r2SCAN gives a sheet of Ti2S3Se (+2% uniaxial strain along a shortest lattice vector, other dimensions held) a theoretical bandgap of 0.77 eV.
LDA gives PbZnSSe in P3m1 a theoretical bandgap of 0.64 eV.
optB88-vdW predicts that Ga2Te5 in I4/m has a theoretical bandgap of 0.71 eV. In the lab, Ga2Te5 (I4/m) shows a smallest direct gap of 1.36 eV (film, optical absorption corrected for scattering).
PBE0@PBE predicts that In2AlP2As in I-4m2 has a theoretical bandgap of 2.23 eV.